Calculated properties

Task: estimate the HSE06 hybrid DFT result for MoLa₆O₁₂ [No. 148].
Answer: formation energy -3.26 eV atom⁻¹

Task: estimate the r²SCAN+D4 result for As₂Se₃ [No. 166].
Answer: bulk modulus B 38 GPa
Experiment gives As2Se3 (amorphous) a bulk modulus of 14.37 GPa (298 K, adiabatic).

Q: What does r2SCAN meta-GGA give for a (101) slab of AgPd₂ [No. 139]?
A: The surface energy σ is 1.50 J m-2.

Task: estimate the r2SCAN meta-GGA result for ScNbNi2Sn2 [I-42d].
Answer: electronic contribution to the dielectric constant from r2SCAN 20.55

Task: estimate the r2SCAN meta-GGA result for a (100) slab of ScBiO₄ [No. 65].
Answer: surface energy σ 0.71 J m-2

Q: What does r²SCAN+rVV10 give for Ge3Sb2O9 [P63/m] (remark: without LO-TO splitting)?
A: The maximum zone-center phonon frequency (no LO-TO splitting) is 909 1/cm.

Task: estimate the r2SCAN meta-GGA result for MgS2O7 [P-1].
Answer: volume per atom 13.5 Å³/atom

Task: estimate the r2SCAN meta-GGA result for CuGeAsSe [No. 160].
Answer: net magnetic moment μ 0.00 μB/atom

Q: What does HSE06 hybrid DFT give for Ba₃Sb₂O₈ [No. 166]?
A: The min[E_CB2(k) − E_CB1(k)] for k near the CBM (HSE06, up to 5 eV) is 1.06 eV.

Task: estimate the r²SCAN, against HSE06's band edges result for a chlorine interstitial (Clᵢ) in enargite-type Cu₃PSe₄.
Answer: acceptor transition level relative to the valence band maximum 0.86 eV and depth of the defect's deepest level from the nearer band edge 0.20 eV

Q: What does B3LYP give for Zr₈CuPb₇O₂₄ [No. 1] (remark: the magnetic order is undecided)?
A: The largest site-resolved magnetic moment is 0.66 Bohr magnetons, the net magnetization is 0.02 T and the min(E_non-FM) − EFM is -1 meV per magnetic atom.

Task: estimate the the study of a defect (r²SCAN+rVV10, against HSE06's band edges) result for a copper interstitial (Cuᵢ) in Sn₂BaS₃ [No. 11].
Answer: defect formation energy for a midgap Fermi level, minimized over the allowed atomic chemical potentials 0.91 eV and energy to form the interstitial from its elemental reservoir at a mid-gap Fermi level 0.91 eV

Q: What does r²SCAN+rVV10 give for TaScGe [No. 129]?
A: The net magnetic moment μ is 0.19 μB/atom.

Q: What does r²SCANh give for half-Heusler PtScSb [No. 216]?
A: The volume per atom is 21.2 Å³/atom.

Q: What does the study of doping limits (r²SCAN+rVV10, against HSE06's band edges) give for MgCdZn2Te4 [I-42m]?
A: The n-type Fermi-level pinning position below the conduction band edge is 0.25 eV and the p-type pinning level E_pin − E_VBM is -0.16 eV.

Q: What does r²SCAN+U give for VRbO₃ [No. 57]?
A: The volume per atom is 17.2 Å³/atom.
Measurements on it find a volume of 17.18 Å³/atom (diffraction).

Q: What does r2SCAN meta-GGA give for a (013) slab of Cu₅Pd₅Sm₂ [No. 47]?
A: The surface energy σ is 1.55 J m-2.

Q: What does evGW0 from r²SCAN give for cinnabar-type HgSe [No. 154]?
A: The lowest direct quasiparticle bandgap at the evGW₀ level is 1.65 eV.
Experiment gives HgSe (F-43m) a band gap of 0.0 eV (zero-gap material).

Task: estimate the r²SCAN+rVV10 result for Al₉Ni₂Sr₃ [No. 71].
Answer: mass per unit volume 3.54 g/cm3, formation energy ΔEcp relative to the most competing phases 131 meV atom⁻¹, cohesive energy 3.81 eV atom⁻¹ and density of states at the Fermi level 0.37 per eV per atom

Q: What does r²SCAN+rVV10 give for the (010) surface of Ag2GeTe2Se [Cmc21] (remark: perhaps lowered by a distortion)?
A: The surface energy σ is 0.29 J m-2.

Q: What does r²SCAN+rVV10 give for La4Te3S [R-3m]?
A: The G is 29 GPa and the elastic modulus is 76 GPa.

Task: estimate the r2SCAN meta-GGA result for a (01-12) slab of CO₂ [No. 167].
Answer: surface energy σ 0.05 J m-2

Task: estimate the r2SCAN meta-GGA result for an oxygen interstitial (Oᵢ) in Ti₃ZrGe₂ [No. 107].
Answer: net cell magnetic moment change ΔM for one added O atom 3.03 Bohr magnetons

Q: What does r2SCAN meta-GGA give for a (1-10) slab of Al₇GaIn₂₄N₃₂ [No. 1]?
A: The surface energy σ is 1.54 J m-2.